| Formula | Space group | Theory | Volume [Å³ per atom] | experiment |
|---|---|---|---|---|
| Y$_3$C$_2$ | P$\bar{3}$m1 | rev-vdW-DF2 | 21 | - |
| TaVO5 | Pnma | r²SCAN+rVV10 | 16 | volume 16.19 Å³/atom (diffraction) |
| Li$_4$Ca$_3$P$_4$ | Immm | r²SCAN | 18 | - |
| Bi$_2$In$_4$Se$_9$ | P$\bar{3}$c1 | HSE | 27 | - |
| La$_2$Pt | R$\bar{3}$m | r²SCAN | 34 | - |
| Ni3Sn-type Ti$_3$In | - | r²SCAN | 18 | - |
| Pd$_3$Tl$_2$S$_2$ | R$\bar{3}$m | r²SCAN | 20 | - |
| NaScCl4 | Pbcn | HSE | 26 | volume 25.52 Å³/atom (diffraction) |
| In$_4$GeBi$_2$Te | I$\bar{4}$2m | r²SCAN | 36 | - |
| Hg2SeS | I-42d | r²SCAN+rVV10 | 27 | - |
| Ba$_3$P$_4$ | Fdd2 | r²SCAN+rVV10 | 30 | volume 29.74 Å³/atom (diffraction) |
| Ni$_9$In$_3$H$_2$ | P$\bar{3}$m1 | r²SCAN | 11 | - |
| Zn3Al2Se6 | C2 | r²SCAN+rVV10 | 23 | - |
| Dy$_6$Pt$_2$O | P2$_1$/c | r²SCAN | 24 | - |
| C | Fd-3m | r²SCAN+rVV10 | 6 | volume 5.67 Å³/atom (diffraction) |
| TaRu | P4/mmm | r²SCAN | 16 | volume 15.37 Å³/atom (diffraction) |